Computed values

Calculations on NbMoO4 (I-4m2, tetragonal) with GGA-PBE yield a computed band gap of 0.00 eV.
Experimentally, Li3Sb (Fm-3m) has a band gap of 1.25 eV (β). With r2SCANh, we obtain for cubic Li3Sb a computed band gap of 1.52 eV.
Calculations on Mg5ZnO6 (P31m) with HSE06@PBE yield a computed band gap of 4.72 eV.
Calculations on Cd2ZnSeTe2 (Imm2, orthorhombic) ((100) in-plane biaxial strain of +3%) with r²SCAN yield a computed band gap of 0.69 eV.
Calculations on BaSrZrPbO6 (Pmm2, orthorhombic) with r²SCAN yield a computed band gap of 2.16 eV.
With SCAN, we obtain for an ultrathin sheet of BiSbSe2Te (biaxial in-plane strain ε = -1%) a computed band gap of 1.01 eV.
Experiment gives unstrained In2O3 (Ia-3) a band gap of 2.8 eV (indirect). With PBE0@PBE, we obtain for In2O3 (P3121, trigonal) ((11-20) in-plane biaxial strain of -1%) a computed band gap of 2.23 eV.
When Ba2ZrTiO6 (alloy, Pm-3m) is measured, the band gap is 3.3 eV (diffuse reflectance). With HSE06, we obtain for Ba2ZrTiO6 (Fm-3m, cubic) a computed band gap of 3.86 eV.
In the lab, unstrained CuAlTe2 (I-42d) shows a band gap of 2.06 eV (approximate). Calculations on CuAlTe2 (I-42d) (+2.4% uniaxial strain along [110], other dimensions held) with PBE+D3(BJ) yield a computed band gap of 0.88 eV.
With HSE06@PBE, we obtain for a sheet of GeBiSbSe4 a computed band gap of 0.53 eV.
In the lab, unstrained Nb2O5 (amorphous) shows a band gap of 3.4 eV. With optB88-vdW, we obtain for Nb2O5 (P21/m) (+2.4% uniaxial strain along [100], other dimensions held) a computed band gap of 2.69 eV.
With WC, we obtain for MnPtO3 (R3c) a computed band gap of 0.00 eV.
With HSE06@PBE, we obtain for YAlO3 (R32, rhombohedral) ((0001) in-plane biaxial strain of -2%) a computed band gap of 6.39 eV.
As measured, AgMgSb (I-4c2) has a band gap of 0.16 eV (estimate from experiment). With r²SCAN, we obtain for β-AgMgSb a computed band gap of 0.00 eV.
With mBJ, we obtain for ordered Cd0.5Zn0.5S (R3m, rhombohedral) (biaxially strained by -3% in the (0001) plane, cell otherwise fixed) a computed band gap of 2.86 eV.
Calculations on ordered AlP0.5As0.5 (R3m, rhombohedral) (same cell size and shape as Al2PSb) with GGA-PBEsol yield a computed band gap of 1.22 eV.
With GW (G0W0@PBE), we obtain for Tl3AsS3 (R3m, rhombohedral) ((11-20) in-plane biaxial strain of -2%) a computed band gap of 1.33 eV.
Calculations on PbIrPAs (P3m1, trigonal) ((0001) in-plane biaxial strain of +2%) with LAK yield a computed band gap of 0.00 eV.
With GGA-PBEsol, we obtain for Ba2HfPbO6 (P4/mmm) a computed band gap of 0.66 eV.
Measurements on LaAlO3 (perovskite) find a band gap of 5.6 eV (d-state bandgap). Calculations on LaAlO3 (P3m1, trigonal) with B3LYP yield a computed band gap of 4.39 eV.
With HSE06@PBE, we obtain for SrAl6ZrO12 (C2, monoclinic) (biaxially strained by -3% in the (100) plane, cell otherwise fixed) a computed band gap of 5.74 eV.
In experiments on LiInO2 (tetragonal, I41/amd) at ambient pressure, the band gap is 4.0 eV (powder, UV-vis diffuse reflectance). With mBJ, we obtain for LiInO2 (P-6m2, hexagonal) (at 4 GPa, starting from the P3m1 structure) a computed band gap of 2.46 eV.
With r²SCAN, we obtain for Zr2Nb3C2N3 (I4mm) (+1.5% biaxial strain in the (100) plane) a computed band gap of 0.00 eV.
Calculations on Cd2SSe (P3m1) with HSE06@PBE yield a computed band gap of 1.43 eV.
As measured, La2O3 (hexagonal, P-3m1) has a band gap of 5.8 eV. With HSE06, we obtain for La2O3 (P-4m2, tetragonal) a computed band gap of 3.55 eV.
With HSE06@PBE, we obtain for BaAlSiH (P3m1) (+1% biaxial strain in the (0001) plane, other dimensions held) a computed band gap of 1.09 eV.
With HSEsol, we obtain for ZrTi3O8 (P3m1) a computed band gap of 4.89 eV.
With rVV10, we obtain for Ti4VN5 (R-3m) a computed band gap of 0.00 eV.
With rSCAN, we obtain for HfSi2O6 (C222, orthorhombic) a computed band gap of 5.41 eV.
When MoS1.5Se0.5 (alloy, P63/mmc) is measured, the optical gap is 1.79 eV (1 layer, photoluminescence). With GW (G0W0@PBE), we obtain for ordered MoS1.5Se0.5 (P3m1, trigonal) (uniaxially strained by -1% along [1-100]) (remark: doubtful) a computed band gap of 1.13 eV.
With GGA-PBEsol, we obtain for LuScAl2O6 (P4/mmm, tetragonal) (at 6 GPa) a computed band gap of 1.81 eV.
Calculations on BaPO3 (P21/c, monoclinic) with HSE06@PBE yield a computed band gap of 6.63 eV.